Crystal & Symmetry & observed & Method & R2SCAN gap without the coupling [eV] \\
\hline
vacancy-ordered double perovskite Cs2PtBr6 & Fm-3m & optical gap 1.88 eV (powder) & DFT-r2SCAN & 1.48 \\